First-principles data

According to TM, CoB (Pnma) has a V/N of 7.5 Å^3/atom. In the lab, it shows a volume of 7.86 Å³/atom (diffraction).